Q: What does PBEsol give for cubic Zr3Sn (space group Pm-3m)?
A: The volume per atom is 22 Å³/atom.
Experiment gives Zr3Sn (Pm-3n) a volume of 22.31 Å³/atom (diffraction).